In the lab, Fe3Sn (P63/mmc) shows a saturation moment per atom of 1.7 μB (single crystal, 2 K, SQUID magnetometry). With r2SCAN, we obtain for Fe$_3$Sn in P6$_3$/mmc a magnetic moment of 1.89 μB per atom.
With HSE06, we obtain for CsMnC$_3$N$_3$ in Fm$\bar{3}$m (-2.25% uniaxial strain along [111], other dimensions held) a magnetic moment of 0.12 μB per atom.
Calculations on AgNiF$_4$ in P2$_1$/c (spins up-down-up-down) with PBEsol+U yield a magnetic moment of 0.00 μB per atom.
Calculations on MnCo$_3$Pt$_2$Ni$_2$ in P$\bar{4}$m2 (at 16 GPa) with MS-B86bl yield a magnetic moment of 1.39 μB per atom.
With r2SCAN, we obtain for YTiH$_6$ in Fm$\bar{3}$m a magnetic moment of 0.12 μB per atom.
With LDA, we obtain for CrB2 in Cmmm (spins up-down-up-down) a magnetic moment of 0.00 μB per atom.
Calculations on Y$_3$TiO in Pm$\bar{3}$m (on the lattice of Y3ZrO) with LAK yield a magnetic moment of 0.67 μB per atom.
With PBEsol, we obtain for Ti$_3$VCrN$_5$ in R3m (-1% biaxial strain in the (0001) plane) a magnetic moment of 0.20 μB per atom.
With HSE06, we obtain for Ba$_3$SrFe$_2$O$_6$ in C2 a magnetic moment of 0.50 μB per atom.
With optPBE-vdW, we obtain for MgMn$_2$NbO$_6$ in P1 a magnetic moment of 0.10 μB per atom.
Calculations on Fe6InGe in P4/mmm (on the lattice of Fe6AlGe) with HSE06 yield a magnetic moment of 2.09 μB per atom.
Calculations on VSnS$_2$Se$_2$ in Pm (+4.5% biaxial strain in the (100) plane, other dimensions held) with rev-vdW-DF2 yield a magnetic moment of 0.09 μB per atom.